Simulation summary

CoNi7 [Fm-3m, No. 225] (-1% biaxial strain parallel to (001)) was studied in DFT-LDA, where its net magnetization equals 0.73 Bohr magnetons per atom.

Within BEEF-vdW, Cu6Fe2ZrS8 [P-4m2, No. 115] (remark: not the ground state) is found to have a net magnetization of 0.38 Bohr magnetons per atom.

Within rev-vdW-DF2, V2SSe3 [Pmn21, No. 31] is found to have a net magnetization of 0.16 Bohr magnetons per atom.

ZrTa2Fe3 [P4/mmm, No. 123] was studied in OFR2, where its net magnetization equals 0.35 Bohr magnetons per atom.

Within optB86b-vdW, V2TiMoS8 [Pmm2, No. 25] is found to have a net magnetization of 0.09 Bohr magnetons per atom.

Within DFT (PBEsol), Fe6SnSi [P4/mmm, No. 123] (opposite spins on successive (100) layers) is found to have a net magnetization of 0.25 Bohr magnetons per atom.

Within WC, HgMn3Se3Te [P3m1, No. 156] (remark: not the ground state) is found to have a net magnetization of 1.87 Bohr magnetons per atom.

Within DFT (PBEsol), Mn2Mo3Pt2Ni3 [P4/mmm, No. 123] (biaxially strained by +2% in the (110) plane, cell otherwise fixed) (remark: doubtful: a reported test of magnetic order or of stability may not show what is said of it) is found to have a net magnetization of 0.78 Bohr magnetons per atom.

Within vdW-DF2, Fe3N [P6322] (spins up-up-down-down) is found to have a net magnetization of 0.00 Bohr magnetons per atom. Experimentally, Fe3N (P6322) has a saturation moment per atom of 1.51 μB (average per Fe atom).

FeNi4PdSb [P4/mmm, No. 123] (using the FePt4PdSb cell parameters) was studied in optPBE-vdW, where its net magnetization equals 0.00 Bohr magnetons per atom.

Within optPBE-vdW, ZnRhF6 [R-3, No. 148] is found to have a net magnetization of 0.12 Bohr magnetons per atom.

Ba2FePbO6 [Fm-3m, No. 225] (under 3 GPa) was studied in DFT (PBEsol) (remark: not the ground state), where its net magnetization equals 0.35 Bohr magnetons per atom.

SrBaHfVO6 [F-43m, No. 216] was studied in DFT (PBEsol), where its net magnetization equals 0.10 Bohr magnetons per atom.

Within DFT (PBEsol), tetrataenite (FeNi) is found to have a net magnetization of 1.57 Bohr magnetons per atom. Measurements on FeNi (alloy, Fm-3m) find a saturation moment per atom of 1.64 μB (magnetic induction).

SmAgGe [Cmc21, No. 36] was studied in DFT (PBEsol), where its net magnetization equals 0.00 Bohr magnetons per atom.

FePtB2 [Amm2, No. 38] (using the FeCoB2 cell parameters) was studied in r2SCAN+rVV10, where its net magnetization equals 0.28 Bohr magnetons per atom.